Task: estimate the r2SCAN+rVV10 result for C₆H₁₆Cl₂N₄O₁₀ (P2₁/c, #14).
Answer: cell volume per atom 8.8 Å^3/atom
Measurements on C6H16Cl2N4O10 (P21/c) find a volume of 9.38 Å³/atom (293 K, diffraction).

Q: What does DFT (r2SCAN) give for intermetallic Mg₆GaAl (Amm2, #38)?
A: The cell volume per atom is 20.6 Å^3/atom.

Task: estimate the DFT (r2SCAN) result for CaAgSn (P-6m2).
Answer: cell volume per atom 24.6 Å^3/atom

Q: What does DFT (r2SCAN) give for the strontium palladium gallium silicide SrPdGaSi₂ (I-4m2, #119)?
A: The cell volume per atom is 18.7 Å^3/atom.

Task: estimate the r2SCAN+rVV10 result for Rh(O₂)F₄ (P-1, #2).
Answer: cell volume per atom 13.9 Å^3/atom

Task: estimate the DFT (r2SCAN) result for Li₂ZnSiSe₄ (I-4, #82).
Answer: cell volume per atom 22.7 Å^3/atom

Task: estimate the DFT (r2SCAN) result for intermetallic Ca₂Zn (I4/mcm, #140).
Answer: cell volume per atom 31.0 Å^3/atom

Task: estimate the DFT (r2SCAN) result for intermetallic MoFe₂Pt₉ (P4/mmm, #123).
Answer: cell volume per atom 14.9 Å^3/atom

Task: estimate the r2SCAN+rVV10 result for LiClF (P-1, #2).
Answer: cell volume per atom 16.3 Å^3/atom

Task: estimate the DFT (r2SCAN) result for intermetallic RhIrPt₂ (Pmm2, #25).
Answer: cell volume per atom 14.6 Å^3/atom

Task: estimate the r2SCAN+rVV10 result for C6H8ClNO (P21/c).
Answer: cell volume per atom 9.5 Å^3/atom
Measurements on it find a volume of 9.85 Å³/atom (173 K, diffraction).

Q: What does DFT (r2SCAN) give for Heusler Co₂TiSi?
A: The cell volume per atom is 11.7 Å^3/atom.